Simulation summary

formula, space group, case, theory, remark, result, expt.
Sr2HfSnO6, "C2/m, #12", -, mBJ, doubtful, directional harmonic mean hole mass ⟨1/mh*⟩⁻¹ 2.323 m₀, -
SrCaZr2O6, "P4mm, #99", -, rigid-ion Morse (force field), doubtful, G_Hill 98.65 GPa; Hill-averaged Young's modulus 251.0 GPa; C11 415.0 GPa; C12 68.59 GPa; C13 67.55 GPa; C33 415.5 GPa, -
β-tridymite SiO2, "P63/mmc, #194", -, PBE+D3(BJ), doubtful, directional harmonic mean hole mass ⟨1/mh*⟩⁻¹ 1.444 m₀, -
hexagonal MnPtGa, "P63/mmc, #194", spins alternating (0001) planes, GGA-PBE, -, cell parameter a 4.357 Å; c-axis length 5.518 Å; ρ 11.70 g/cc; average nearest-neighbor distance ⟨dNN⟩ 2.597 Å, "MnPtGa (P63/mmc): a = 4.328, c = 5.576 Å (diffraction)"
LaYO3, "P-3m1, #164", "+1% biaxial strain in the (10-10) plane, other dimensions held", HSE06@PBE, -, calculated lowest direct bandgap 5.754 eV, -
Ti2W5, "Fmmm, #69", -, PET-MAD-S 1.6 (machine-learned potential), -, E_f 0.0 eV per atom, -
GeSi13, "R3m, #160", +3.6% biaxial strain in the (0001) plane, GGA-PBEsol, -, calculated E_gap 0.2 eV, -
WMo3S8, "Pmm2, #25", +3% biaxial strain in the (010) plane, r2SCAN+rVV10, -, average volume per atom 19 Å³ per atom, -
Co2NiCu, "P-6m2, #187", -, MACE-MPA-0 (machine-learned potential), -, lowest zone-center optical phonon frequency (negative if imaginary) 85.90 cm^-1, -
PbTiO4, "Cmmm, #65", +2.4% biaxial strain in the (001) plane, PET-MAD-S 1.6 (machine-learned potential), -, E(ε) − E(0) 11.06 meV per atom; mean biaxial stress (tension positive) 5.816 GPa, -
GeTe, -, 2D sheet, LDA, -, directional harmonic mean hole mass ⟨1/mh*⟩⁻¹ 0.088 m₀; average two-dimensional elastic modulus E2D 52.24 N/m, -
SrTiO3, "Imma, #74", -, HSE, -, calculated E_gap 3.3 eV, "SrTiO3 (perovskite, Pm-3m): band gap = 3.27 eV"
HfZr2TiO8, Amm2, -, r²SCAN, -, calculated E_gap 3.2 eV, -
SbAlPAs, P3m1, -, LDA, without LO-TO splitting, highest Γ-point phonon frequency 481 cm^-1, -
Cu6AlGa, "Pmm2, #25", at 10 GPa, GGA-PBEsol, -, cell parameter a 4.108 Å; cell parameter along the b axis 5.054 Å; c-axis length 4.370 Å; ρ 8.748 g/cc; average nearest-neighbor distance ⟨dNN⟩ 2.513 Å; shortest Cu–neighbor distance in the first coordination shell 2.511 Å, -
ZnSiO3, "C2/m, #12", -, MACE-MPA-0+D3(BJ) (machine-learned potential), -, lowest zone-center optical phonon frequency (negative if imaginary) 41.37 cm^-1, -
Ga4PAs2Sb, "P1, #1", -, GGA-PBEsol, -, calculated E_gap 0.0 eV, -
MgCd3S3Se, Pm, -, PET-MAD-S 1.6 (machine-learned potential), -, bulk modulus K 57 GPa, -
Ge7Si3, "R3m, #160", -3% uniaxial strain along [11-20], PET-OMAD-S (machine-learned potential), -, average volume per atom 21 Å³ per atom, -
Sr2TiPbO6, "I4/m, #87", -, PBE0, -, calculated lowest direct bandgap 3.655 eV, -
hexagonal close-packed Ti, -, -, LDA, -, lowest zone-center optical phonon frequency (negative if imaginary) 116.2 cm^-1, -
kieserite-type MgH2SeO5, -, -1.5% uniaxial strain along [010], GGA-PBE, -, average volume per atom 11 Å³ per atom, -
CuHgSBr, "Pmma, #51", -, LDA, -, electron effective mass m* 0.34 m₀, -
Zn2STe, "P3m1, #156", -, LDA, -, C33 126.4 GPa; C44 20.52 GPa; Hill-averaged Poisson ratio 0.327; vL (polycrystal) 4.357 km/s; S-wave velocity of the polycrystalline material 2.211 km/s; ΘD (elastic) 258.6 K, -
AgSbOTe, "P3m1, #156", -, r2SCAN+rVV10, -, average DOS within approximately ±0.4 eV of the Fermi level 0.384 states/eV per atom, -
Mo2SSe3, Pmn21, -, HSE, -, calculated lowest direct bandgap 1.740 eV, -
Sr2YInTe5, "Cmc21, #36", -, PET-OMAD-S (machine-learned potential), -, lowest zone-center optical phonon frequency (negative if imaginary) 31.37 cm^-1, -
A15 V3Ge, "Pm-3n, #223", -, MACE-MPA-0 (machine-learned potential), -, average volume per atom 13 Å³ per atom, volume = 13.61 Å³/atom (diffraction)
Cd3HgZn2Te6, P3m1, -, Stillinger-Weber (force field), -, G_Hill 19.16 GPa; Hill-averaged Young's modulus 50.55 GPa; C11 77.96 GPa; C12 35.62 GPa; C13 30.37 GPa; C33 72.06 GPa, -
TiSi2O6, "C222, #21", +1% uniaxial strain along [100], GGA-PBEsol, -, average volume per atom 16 Å³ per atom, -
YScN2, P-1, -, GGA-PBE, -, average volume per atom 13 Å³ per atom, -
Cu2TeBr2, "Pmmm, #47", -, r2SCAN+D4, -, average DOS within approximately ±0.2 eV of the Fermi level 0.719 states/eV per atom, -